{"formula": "Pb2HfSnO6", "sg": "R3m", "xc": "SevenNet-l3i5 (machine-learned potential)", "volume [A^3/atom]": 14.5}
{"formula": "cubic lead zirconate", "xc": "DFT-r2SCAN", "remark": "doubtful", "reciprocal of the direction-averaged inverse hole effective mass [mₑ]": 1.587}
{"formula": "ordered In0.5Sc0.5N", "sg": "P-4m2", "case": "on the lattice of InGaN2", "xc": "DFT-PBE", "calculated VBM–CBM gap [eV]": 1.43}
{"formula": "hcp rhenium", "xc": "DFT-r2SCAN", "density of electronic states g(E) within roughly 0.2 eV on either side of the Fermi level [states/eV per atom]": 0.801, "average Fermi velocity [10⁵ m/s]": 5.748}
{"formula": "titanium dioxide", "sg": "P3221", "case": "-1.6% uniaxial strain along [1-100]", "xc": "DFT-HSE06", "calculated VBM–CBM gap [eV]": 5.05, "measured": "unstrained TiO2 (phase not stated): band gap = 3.2 eV (pure)"}
{"formula": "CoNiGeSi", "sg": "Pmc21", "case": "+3% uniaxial strain along [100], other dimensions held", "xc": "PET-MAD-S 1.6 (machine-learned potential)", "strain energy E_s [meV atom⁻¹]": 6.371, "tension-positive uniaxial stress [GPa]": 5.400}
{"formula": "Zr2NiAuIn", "sg": "Cmmm", "xc": "MACE-MPA-0 (machine-learned potential)", "ΔH_f [eV per atom]": -0.52}
{"formula": "K6S2HCl", "sg": "C2", "xc": "PBE+D4", "calculated minimum direct energy gap [eV]": 2.268}
{"formula": "CsRbPb2I6", "sg": "P4/mmm", "case": "at 3 GPa", "xc": "DFT-PBEsol", "unit-cell parameter a [Å]": 5.992, "unit-cell parameter c [Å]": 11.99, "theoretical density [g/cm^3]": 5.375, "mean nearest-neighbor separation [Å]": 3.239, "minimum first-shell coordination distance d_min of Rb [Å]": 4.165, "longest Rb–X distance (X = first-shell neighbor) [Å]": 4.237}
{"formula": "WSn2NbS8", "sg": "P3m1", "xc": "PBE+D3(BJ)", "volume [A^3/atom]": 19.9}
{"formula": "SrAlSn", "sg": "P63/mmc", "xc": "MACE-MPA-0 (machine-learned potential)", "single-crystal elastic constant C44 [GPa]": 32.39, "Poisson's ratio (Voigt–Reuss–Hill average)": 0.232, "isotropic aggregate V_P [km/s]": 4.249, "shear sound speed (polycrystalline) [km/s]": 2.510, "θ_D from elastic constants [K]": 270.4}
{"formula": "α-gallium", "case": "-2% uniaxial strain along [010]", "xc": "DFT (LDA)", "remark": "without LO-TO splitting", "top zone-centre optical mode [cm⁻¹]": 241, "measured": "unstrained Ga (Cmce): highest zone-centre phonon = 246 cm⁻¹ (Raman scattering)"}
{"formula": "SnSi3", "sg": "P21/m", "xc": "CHGNet 0.3.0 (machine-learned potential)", "lowest optical phonon frequency at Γ (imaginary shown as negative) [cm⁻¹]": 46.39}
{"formula": "InNbS2Se2", "sg": "Pm", "case": "+0.75% uniaxial strain along [001]", "xc": "PBE+D3(BJ)", "calculated VBM–CBM gap [eV]": 0.00}
{"formula": "KBiO2", "sg": "R-3m", "case": "at 5 GPa", "xc": "DFT-r2SCAN", "remark": "doubtful", "reciprocal of the direction-averaged inverse hole effective mass [mₑ]": 2.017}
{"formula": "ZnSc2GeO6", "sg": "I4/m", "case": "on the lattice of ZnGa2GeO6", "xc": "r²SCAN+rVV10", "effective mass of electrons [mₑ]": 1.96}
{"formula": "InGa2AsSb2", "sg": "Cm", "case": "+2.4% uniaxial strain along [100]", "xc": "DFT-PBEsol", "volume [A^3/atom]": 28.8}
{"formula": "yttrium oxide", "sg": "P-3m1", "case": "on the lattice of La2O3", "xc": "DFT-HSE06", "calculated minimum direct energy gap [eV]": 4.742, "measured": "unstrained Y2O3 (Ia-3): optical gap = 5.61 eV (polycrystal, Tauc analysis of the UV absorption edge)"}
{"formula": "In3GaTe2Se2", "sg": "F222", "case": "-1% uniaxial strain along [001]", "xc": "DFT-r2SCAN", "longest In–X distance (X = first-shell neighbor) [Å]": 3.519, "⟨ε_⊥⟩ [%]": 0.207}
{"formula": "Fe3Co3Pd2Ni4", "sg": "Cm", "case": "+1.2% uniaxial strain along [100]", "xc": "DFT-PBEsol", "total magnetic moment per atom [Bohr magnetons per atom]": 1.35}
{"formula": "Sr2PbSnO6", "sg": "Fm-3m", "case": "on the lattice of Sr2TiSnO6", "xc": "rVV10", "effective mass of electrons [mₑ]": 0.20}
{"formula": "ZrW2Mo", "sg": "P2/m", "xc": "DFT-PBE", "lowest optical phonon frequency at Γ (imaginary shown as negative) [cm⁻¹]": 131.7}
{"formula": "LaYGa2O6", "sg": "I-42m", "xc": "DFT-PBEsol", "volume [A^3/atom]": 11.3}
{"formula": "MgMn3Te4", "sg": "P-4m2", "xc": "DFT-PBEsol", "volume [A^3/atom]": 30.0}
{"formula": "2H-tungsten diselenide", "sg": "P63/mmc", "case": "-2.4% uniaxial strain along [0001]", "xc": "GFN1-xTB (tight binding)", "volume [A^3/atom]": 18.5, "measured": "unstrained WSe2 (P63/mmc): volume = 20.15 Å³/atom (diffraction)"}
{"formula": "ordered TiSe0.5S0.5", "sg": "Imm2", "case": "-1.5% biaxial strain in the (100) plane", "xc": "DFT-PBE", "remark": "doubtful", "density of electronic states g(E) within roughly 0.2 eV on either side of the Fermi level [states/eV per atom]": 0.205}
{"formula": "Pb2HfTiO6", "sg": "P4/mmm", "xc": "vdW-DF2", "remark": "doubtful: it includes the strain energy of another functional's geometry", "ΔH_f [eV per atom]": -2.80}
{"formula": "SnSi4Ge5", "sg": "I-4m2", "xc": "PET-MAD-S 1.6 (machine-learned potential)", "lowest optical phonon frequency at Γ (imaginary shown as negative) [cm⁻¹]": 57.07}
{"formula": "spinel V2AlO4", "sg": "Fd-3m", "case": "+6.75% shear strain between [110] and [001]", "xc": "DFT (LDA)", "density of electronic states g(E) within roughly 0.4 eV on either side of the Fermi level [states/eV per atom]": 0.607, "strain energy E_s [meV atom⁻¹]": 10.28, "shear stress component [GPa]": 5.222}
{"formula": "In2GaAlO6", "sg": "P-6m2", "xc": "DFT-PBEsol", "unit-cell parameter a [Å]": 3.293, "unit-cell parameter c [Å]": 11.98, "theoretical density [g/cm^3]": 6.230, "mean nearest-neighbor separation [Å]": 1.964}
{"formula": "Sn3GeS2Se6", "sg": "P-3m1", "xc": "PET-OMat-S+D3(BJ) (machine-learned potential)", "ΔH_f [eV per atom]": -0.35}
{"formula": "InGaNSb", "sg": "Pmm2", "xc": "MACE-MPA-0 (machine-learned potential)", "remark": "doubtful: it relaxed to a cell whose proportions differ from the given one's by over 8%; without LO-TO splitting", "top zone-centre optical mode [cm⁻¹]": 441}